{"compound": "Pd", "space_group": "Im3̄m", "system": "no spin", "method": "r2SCAN+rVV10", "atomic volume [Å³/atom]": 14.8, "expt.": "Pd (Fm-3m): volume 14.75 Å³/atom (diffraction)"}